Simulation summary

* tetragonal dinickel phosphide (Ni$_2$P) in #140: BEEF-vdW volume 11.7 Å^3/atom [experiment: Ni2P (P-62m): volume 11.17 Å³/atom (diffraction)]